Computed values

compound  space group  system  functional  remark  result  measured
CGe3Si2Sn2  Cmm2  -  PBEsol  doubtful: it includes the strain energy of another functional's geometry  ΔH_f 0.26 eV per atom  -
AlInNSb  P3m1  -  PBE+D3(BJ)  -  density of states within about 0.2 eV of the Fermi energy 0.221 states/eV per atom  -
Al3AsSb2  Imm2  (001)-plane biaxial strain: +0.8%  LDA  -  calculated lowest direct band-gap energy E_dir 1.063 eV  -
PbS2Zn  R-3m  -  HSE06  -  calculated band-gap energy 0.60 eV  -
GaS  -  two-dimensional structure  PBEsol  -  lowest optical-branch frequency at the BZ center (negative for an imaginary mode) 67.12 cm⁻¹  -
Ga2Ge2Pd3Pt  Pm  in the unit cell of Pd3PtGe2Si2  RPBE  -  N(E_F) 0.301 states/eV per atom  -
rock-salt LaSb  Fm-3m  -  LDA  -  density of states within about 0.2 eV of the Fermi energy 0.148 states/eV per atom  -
Ce2O6Sn  P-3m1  -  PBEsol  -  cell volume per atom 12.5 Å^3/atom  -
double perovskite Ca3O6W  -  (001)-plane biaxial strain: -0.8%  PBE  -  longest O–neighbour distance in the first coordination sphere 1.953 Å; lattice strain perpendicular to the (001) planes 0.621 %  -
FeSi-type RuSi  P213  -  PW91  -  calculated band-gap energy 0.22 eV  band gap 0.31 eV (activated resistivity)
S2W  -  two-dimensional structure, uniaxial strain of +4.5% parallel to the shortest primitive vector  PBE  -  IP 5.61 eV  -
rutile SnO2  P42/mnm  -0.8% uniaxial strain along [001]  optB88-vdW  -  lowest optical-branch frequency at the BZ center (negative for an imaginary mode) 26.36 cm⁻¹  -
AlGa2InSb4  Pm  (001)-plane biaxial strain: -0.8%  PET-OMAD-S (machine-learned potential)  -  E_strained − E_unstrained 1.151 meV per atom; mean in-plane stress σ_∥ (positive = tensile) -0.768 GPa  -
3R-CuLaO2  -  -  B3LYP  -  calculated band-gap energy 4.45 eV  -
Ga3N2As  P3m1  -  PBEsol  -  cell volume per atom 14.6 Å^3/atom  -
KO3Ta  Pm-3m  initial structure: P4/mbm  r2SCAN  -  D_calc 6.976 g/cm^3; mean nearest-neighbor separation 2.163 Å; lattice constant a 3.996 Å; smallest separation between any tantalum atom and another atom 1.998 Å  density 7.022 g/cm³ (cubic perovskite, calculated from crystal structure), a = 3.988 Å (cubic perovskite)